HSE06+D3(BJ) run on S2 Se1 Te3 Zr3 (space group R3, No. 146) (remark: doubtful) finished: theoretical smallest direct gap = 0.924 eV
r2SCAN run on Ce2Li2O2TeS (space group Imma) finished: largest spin moment on one atom = 0.963 μB
r2SCAN run on HfZrTaO6 (space group I4mm) finished: energy of formation = -3.37 eV/atom
EAM (force field) run on Co1 Cu2 Mo1 (space group P4/mmm, No. 123) finished: elastic constant C11 = 111.0 GPa, elastic constant C12 = 208.3 GPa, elastic constant C13 = 109.3 GPa, elastic constant C33 = 180.0 GPa, elastic constant C44 = 64.56 GPa
HSE06 run on Co2 Fe1 In1 N1 (space group P4/mmm, No. 123) (remark: doubtful) finished: lowest optical phonon at the zone centre (negative if imaginary) = 147.9 cm⁻¹
r2SCAN+rVV10 run on As1 Au1 C2 Mn4 (space group P6̄m2, No. 187) finished: spin polarisation near the Fermi level = -15.03 %, largest spin moment on one atom = 2.709 μB
SevenNet-0 (machine-learned potential) run on Fe2Cu3Ge (space group P63/mmc) finished: bulk modulus = 139 GPa
HSE06 run on ordered Cs₀.₅K₀.₅TlSe₂ (space group I422, No. 97), I422 atomic arrangement with 100% mixed pairs finished: volume = 33.0 Å³/atom
PBEsol run on O5 Ru1 W1 (space group Amm2, No. 38), (100) in-plane biaxial strain of +1.5% finished: density of states within about 0.2 eV of the Fermi level = 0.237 states/eV per atom, energy relative to the unstrained cell = 8.425 meV/atom, mean in-plane stress, positive in tension = 7.222 GPa
LDA run on Ag2 Bi1 O4 Sb1 (space group C2, No. 5) (remark: doubtful: it relaxed to a cell whose proportions differ from the given one's by over 8%) finished: hole mass (harmonic mean over directions) = 0.970 m_e
LDA run on S1 Se1 Sn1 Zn1 (space group R3m, No. 160) finished: energy of formation = -0.41 eV/atom
LDA run on H6 Si2 Zn1 (space group P2₁/c, No. 14) finished: mean electron mass = 0.45 m_e
r2SCAN run on Hf2 In1 Te4 (space group P2/m, No. 10) finished: energy of formation = -0.79 eV/atom
Stillinger-Weber (force field) run on ordered Hg₀.₂₅Cd₀.₇₅S₀.₇₅Te₀.₂₅ (space group P3m1, No. 156) finished: bulk modulus = 57 GPa
r2SCAN run on KMg4Bi3 (space group P4/mmm) finished: energy of formation = -0.46 eV/atom
ωB97X run on H1 I2 Lu1 (space group P6₃/mmc, No. 194), under uniaxial strain of +1.6% in the [112̄0] direction, other dimensions fixed finished: theoretical band gap = 8.08 eV
r2SCAN run on Ni4 Ta1 (space group R3̄m, No. 166) finished: density of states within about 0.2 eV of the Fermi level = 1.151 states/eV per atom, spin polarisation near the Fermi level = -58.72 %, shear modulus (Hill average) = 64.13 GPa, Young's modulus (Hill average) = 173.1 GPa, elastic constant C11 = 285.3 GPa, elastic constant C12 = 157.0 GPa
PBEsol run on Al2 As5 B4 Sb1 (space group Cm, No. 8) finished: energy of formation = 0.11 eV/atom
r2SCAN+D3(BJ) run on CH3N3O2Se (space group P-1), at 4 GPa finished: lowest optical phonon at the zone centre (negative if imaginary) = 55.49 cm⁻¹
TM run on Ba1 Fe4 O7 (space group P6₃/m, No. 176) (remark: not the ground state; doubtful: it includes the strain energy of another functional's geometry) finished: energy of formation = -1.50 eV/atom
PET-MAD-S 1.6 (machine-learned potential) run on zinc-blende InSb, (110) in-plane biaxial strain of -0.8% finished: volume = 34.6 Å³/atom; vs experimental value: unstrained InSb (F-43m): volume 33.98 Å³/atom (diffraction)
MS-PBEl run on La3Pt2N3P2 (space group I4/mmm), on the lattice of La3Ni2N3P2 finished: density of states within about 0.2 eV of the Fermi level = 0.331 states/eV per atom
PET-OMAD-S (machine-learned potential) run on ordered Sn₀.₆Si₀.₄ (space group R3m, No. 160) finished: volume = 28.3 Å³/atom
HSE06 run on Ag2 Mg1 O4 Si1 (space group I4̄, No. 82), 2 GPa finished: volume = 12.8 Å³/atom
LDA run on Cu1 Pt1 Sc1 Zn1 (space group F4̄3m, No. 216) finished: energy of formation = -0.63 eV/atom
r2SCAN run on Au1 Pt4 Zr5 (space group P4/mmm, No. 123) finished: density = 13.01 g/cm³, mean distance to the nearest neighbour = 2.922 Å, lattice constant a = 3.009 Å, lattice constant c = 20.21 Å, mean distance from the Zr site to its 12 nearest neighbours = 2.960 Å
r2SCAN+D3(BJ) run on Se5 Ta1 (space group Cmcm, No. 63), 3 GPa finished: volume = 22.8 Å³/atom
HISS run on Hf1 Mg2 Pb1 (space group P4/mmm, No. 123), [100], [001] shear strain component = +4.5% finished: density of states within about 0.2 eV of the Fermi level = 0.342 states/eV per atom, mean Fermi velocity = 7.383 10⁵ m/s, energy relative to the unstrained cell = 7.126 meV/atom, shear stress = 2.254 GPa
r2SCAN+D3(BJ) run on C₁₆H₈N₂ (space group P1̄, No. 2) (remark: without LO-TO splitting) finished: top optical phonon = 3207 cm-1
HSEsol run on In4GaB2P7 (space group Imm2), on the lattice of In4GaB2As7 finished: theoretical smallest direct gap = 0.936 eV
HSE06+D3 run on Cl4 Si1 (space group I4̄3m, No. 217), 1.5 GPa finished: theoretical smallest direct gap = 7.453 eV, hole mass (harmonic mean over directions) = 1.653 m_e
r2SCAN run on Ag1 Pd1 Ti2 (space group Fm3̄m, No. 225) (remark: doubtful: the cell is unstable against strain in DFT) finished: bulk modulus = 136 GPa